* VAu5As [#123], on the lattice of VPd5As: PBEsol (remark: doubtful) spin-orbit-induced magnetic anisotropy energy (positive for an easy axis) 0.274 meV atom⁻¹
* InAl3NAs3 [#25]: PBEsol Voigt–Reuss–Hill shear modulus 38.80 GPa, Hill-averaged Young's modulus 100.6 GPa, VRH Poisson's ratio 0.297, empirically estimated Vickers hardness 5.859 GPa, longitudinal sound velocity vl (polycrystalline) 5.439 km s⁻¹
* Ba2MgRhO6 [Fm-3m]: SevenNet-l3i5 (machine-learned potential) (remark: not the ground state; without LO-TO splitting) highest phonon wavenumber at q = 0 (without LO–TO splitting) 611 cm⁻¹
* C2H2Cl4 [#14]: LDA (remark: doubtful) electron band mass 5.27 m0
* Ta3NbW2C3 [P3m1], P3m1 order with 25% unlike pairs: r2SCAN+SOC electronic density of states near the Fermi level (within about 0.4 eV) 0.326 states/eV per atom, configurational energy relative to the ordered P3m1 structure containing 0% unlike pairs -17.59 meV atom⁻¹
* wolfram [#194]: HSE06 atomic volume 16.2 Å3/atom [experiment: W (Im-3m): volume 15.85 Å³/atom (diffraction)]
* HfTaTeSSe2 [#12]: r2SCAN+D3(BJ) minimum first-shell coordination distance d_min of Te 2.799 angstrom, largest Te–ligand distance in the first coordination shell 2.824 angstrom
* K2TlBr3 [#71]: r2SCAN bulk modulus K 17 GPa